First-principles data

YInAlN3 (P3m1, #156), -3% equibiaxial strain in (0001) by WC (remark: doubtful) => mh* (harmonic average over directions) 0.643 m₀
SnPbHf2O6 (Amm2, #38) by DFT (r2SCAN) => mh* (harmonic average over directions) 0.620 m₀
PbSi5N8 (Pm, #6) by DFT-PBE (remark: doubtful) => mh* (harmonic average over directions) 1.950 m₀
In2AlAs3 (C222) by DFT (r2SCAN) => mh* (harmonic average over directions) 0.142 m₀
MnZrO3 (R3c, #161), -1% equibiaxial strain in (0001) by DFT-PBE (remark: doubtful) => mh* (harmonic average over directions) 6.553 m₀
CaAu2O4 (I41/a, #88) by PW91 (remark: doubtful) => mh* (harmonic average over directions) 3.836 m₀
tungstenite (tungsten(IV) sulfide) (P63/mmc, #194) by DFT (LDA) => mh* (harmonic average over directions) 0.638 m₀; vs experiment: WS2 (single layer, P63/mmc): hole mass = 0.4 m_e (monolayer, film, 110 K, ARPES)
ordered ZrS1.5Se0.5 (P3m1, #156) by DFT-PBE => mh* (harmonic average over directions) 0.299 m₀
Pb3CdS4 (Pmmm) by DFT (r2SCAN) => mh* (harmonic average over directions) 0.121 m₀
HfSnGeSi3N8 (Pm, #6), at 6 gigapascals by WC (remark: doubtful) => mh* (harmonic average over directions) 1.421 m₀
tetragonal perovskite calcium manganese oxide by RPBE (remark: doubtful) => mh* (harmonic average over directions) 2.800 m₀
barium lead oxide (Imma, #74) by DFT (r2SCAN) (remark: doubtful) => mh* (harmonic average over directions) 0.632 m₀
ordered Ga0.75Al0.25As (Pm, #6), +2% equibiaxial strain in (001) by DFT-PBEsol => mh* (harmonic average over directions) 0.089 m₀, average in-plane stress (tensile positive) 3.027 GPa
ordered PbZr0.5Ti0.5O3 (I4/m, #87) by DFT-PBEsol => mh* (harmonic average over directions) 0.659 m₀
4H-carborundum, -1.6% equibiaxial strain in (11-20) by DFT-PBE => mh* (harmonic average over directions) 0.599 m₀; vs experiment: unstrained SiC (4H, P63mc): hole mass = 1 m_e (density-of-states)
MgCd3Zn3Se7 (R3m, #160), +3% equibiaxial strain in (0001) by DFT (LDA) => mh* (harmonic average over directions) 0.618 m₀, total energy per atom referenced to zero strain 13.44 meV per atom, average in-plane stress (tensile positive) 2.809 GPa
Na2Cu2TeO6 (C2/m, #12), under uniaxial strain of +0.5% in the [001] direction by DFT-PBEsol (remark: doubtful) => mh* (harmonic average over directions) 4.935 m₀
zinc(II) iodide (R-3m, #166), at the lattice parameters of NiI2 by rev-vdW-DF2 => mh* (harmonic average over directions) 0.598 m₀
RbAuSe (Cmcm, #63) by DFT-PBE => mh* (harmonic average over directions) 0.863 m₀
Ga5AlN6 (Cm, #8), biaxially strained by +4.5% in the (100) plane, cell otherwise fixed by RPBE => mh* (harmonic average over directions) 0.349 m₀, total energy per atom referenced to zero strain 53.31 meV per atom, average in-plane stress (tensile positive) 14.39 GPa
ordered AlP0.6As0.4 (I-4m2, #119) by DFT-PBE => mh* (harmonic average over directions) 0.324 m₀, Hill shear modulus 44.07 GPa, Hill-averaged Young's modulus 110.9 GPa, c11 144.0 GPa, c12 29.64 GPa
Sn2GeMgO4, sheet, uniaxially strained by +1.6% along a shortest lattice vector by DFT-PBEsol => mh* (harmonic average over directions) 3.832 m₀, total energy per atom referenced to zero strain 0.781 meV per atom, σ2D (uniaxial, tensile positive) 0.467 N/m
ordered Sc0.5In0.5N (P-4m2, #115) by PW91 => mh* (harmonic average over directions) 1.148 m₀
ordered MgCdPBr0.5Cl0.5 (C2, #5) by GLLB-SC => mh* (harmonic average over directions) 1.196 m₀